Calculated properties

Na2BiSbO6 (space group R3) / GGA-PBE / volume: 14.4 Å³ per atom
wurtzite CdSe (space group P63mc) / WC / computed smallest direct gap: 0.499 eV [experiment: band gap 1.8 eV (hexagonal)]
Se (space group P3121) / DFT-LDA / computed band gap: 0.20 eV [experiment: Se (grey selenium): band gap 1.8 eV (300 K)]
Ag5Au3 (space group Pm), [100] axis strained uniaxially by -2% / EAM (force field) / energy relative to the unstrained cell: 1.548 meV/atom / uniaxial stress, positive in tension: -1.454 GPa
ZrCo2Si2 (space group I4/mmm), biaxial ε∥ = +2%, (001) plane / GGA-PBEsol / volume: 13.5 Å³ per atom
fluorite-type CoSi2 / rSCAN / lowest optical phonon at the zone centre (negative if imaginary): 337.9 cm⁻¹
gamma-InSe / PBE+D3(BJ) / lattice constant a: 4.038 Å / lattice constant c: 24.92 Å / density: 5.486 g/cm³ / mean distance to the nearest neighbour: 2.662 Å / shortest distance from In to its first shell of neighbours: 2.662 Å / longest distance from In to its first shell of neighbours: 2.794 Å [experiment: a = 4.001 Å (γ, single crystal), density 5.53 g/cm³ (rhombohedral)]
PtHfSi (space group F-43m), at the lattice parameters of TiPtSi / GGA-PBE / computed band gap: 1.61 eV
InB2As3 (space group Fmm2) / r²SCAN (remark: doubtful) / density of states within about 0.2 eV of the Fermi level: 0.080 states/eV per atom
rock-salt ZrN, [001] axis strained uniaxially by +1.5% / GGA-PBEsol / lowest optical phonon at the zone centre (negative if imaginary): 459.5 cm⁻¹
ordered InP0.25As0.75 (space group Pc) / MACE-MPA-0 (machine-learned potential) (remark: without LO-TO splitting) / highest zone-center phonon frequency: 301 cm⁻¹
Al2CS (space group R3m), biaxial ε∥ = -3%, (0001) plane / GGA-PBE (remark: without LO-TO splitting) / highest zone-center phonon frequency: 728 cm⁻¹
ordered Ba0.5Sr0.5FCl (space group Imma), [001] axis strained uniaxially by -0.75% / GGA-PBE / mean electron effective mass: 0.59 electron masses
ordered In0.75Ga0.25Te (space group I422) / r²SCAN / hole mass (harmonic mean over directions): 0.353 m_e
fluorite-type PtAl2 (space group Fm-3m) / LAK / density of states within about 0.2 eV of the Fermi level: 0.374 states/eV per atom / mean Fermi velocity: 10.41 10⁵ m/s
Zn2Cd3MgO6 (space group Cm), biaxial ε∥ = +1.6%, (001) plane / GGA-PBE / computed smallest direct gap: 0.388 eV
Pt (space group Fm-3m) / AM05 / volume: 14.9 Å³ per atom [experiment: volume 15.08 Å³/atom (diffraction)]
AlSc2N3 (space group Immm) / DFT-LDA / lowest optical phonon at the zone centre (negative if imaginary): 145.2 cm⁻¹
Mg3CaH8 (space group Immm), under 3 GPa pressure / GGA-PBEsol / longest distance from H to its first shell of neighbours: 2.313 Å / change in volume: -5.821 %
ordered Ta0.5Nb0.5N (space group Imm2) / PW91 / formation energy: -1.16 eV per atom
VTaN2 (space group P-6) / DFT-LDA / density of states within about 0.4 eV of the Fermi level: 0.221 states/eV per atom
anatase HfO2 (space group I41/amd) / PBE0 / computed band gap: 6.87 eV [experiment: HfO2 (phase not stated): band gap 6.0 eV (gate oxide)]
PtVSSe3 (space group P3m1) / MACE-MPA-0 (machine-learned potential) (remark: doubtful: it includes the strain energy of another functional's geometry) / formation energy: -0.51 eV per atom
SnGeO4 (space group Cmmm) / GGA-PBE / elastic Debye temperature: 585.8 K
GaAlNSb (space group Pmm2) / AM05 / computed band gap: 0.00 eV
PdS2 (space group Pa-3), at the lattice parameters of PdSe2 / PBE+D2 / density of states within about 0.4 eV of the Fermi level: 0.645 states/eV per atom
Cr3NbC4 (space group Pmmm), at the lattice parameters of VCr3C4 / GGA-PBE / mean distance to the nearest neighbour: 2.009 Å / mean distance from the Nb site to its 6 nearest neighbours: 2.104 Å
ordered ScIn0.5Ga0.5O3 (space group R3) / MACE-MPA-0 (machine-learned potential) / bulk modulus: 166 GPa
ordered Hg0.5Zn0.5Se (space group P63mc), ordered P3m1 structure with 50% unlike-atom pairs / GGA-PBE / density: 6.498 g/cm³ / mean distance to the nearest neighbour: 2.549 Å
NiCo2V3Si3 (space group P3m1) / DFT-LDA / density of states within about 0.2 eV of the Fermi level: 0.568 states/eV per atom / largest spin moment on one atom: 0.000 μB
ordered CdS0.8Te0.2 (space group I4/m) / DFT-LDA / formation energy: -0.49 eV per atom
CrCsCl3 (space group P63/mmc) / GGA-PBEsol / volume: 26.5 Å³ per atom [experiment: CrCsCl3 (P63mc): volume 28.38 Å³/atom (diffraction)]